β-silicon nitride, pressure: 4 GPa
functional: non-SCC DFTB (tight binding)
lowest optical phonon at the zone centre (negative if imaginary): 126.5 cm⁻¹

InGaAl2P4 (indium gallium aluminum phosphide) (R3m, no. 160), -0.75% isotropic strain within the (10-10) plane
functional: PBEsol
volume: 21.3 Å³/atom

NaCl-type cerium monosulfide
functional: SevenNet-l3i5 (machine-learned potential)
volume: 22.9 Å³/atom
experimental value: volume = 24.11 Å³/atom (diffraction)

barium zirconate (BaZrO3) (I4/m, no. 87)
functional: PBE
volume: 17.9 Å³/atom
experimental value: BaZrO3 (Pm-3m): volume = 14.73 Å³/atom (diffraction)

LiBaGaP2 (lithium barium gallium phosphide) (I-4m2, no. 119), uniaxial strain ε = +1% along [001]
functional: MACE-MPA-0 (machine-learned potential)
volume: 22.1 Å³/atom

La2Ru3Pt3B4 (lanthanum ruthenium platinum boride) (P6/mmm, no. 191)
functional: PET-OMat-S (machine-learned potential)
elastic constant C44: 87.70 GPa

FeTeSe (Pmn21)
functional: PBEsol
shear modulus (Hill average): 88.79 GPa
Young's modulus (Hill average): 214.5 GPa

Na2BaMgP2O8 (P-3), -0.75% biaxial strain in the (0001) plane
functional: HSE06@PBE
computed smallest direct gap: 7.130 eV